How well do first-principles methods describe C6H5AlO6P2 (P21/c)?

### Volume
| source | value | notes |
|---|---|---|
| expt. | 10.54 Å³/atom | 295 K, diffraction |
| r²SCAN+rVV10 | 10.23 Å³/atom | calculated |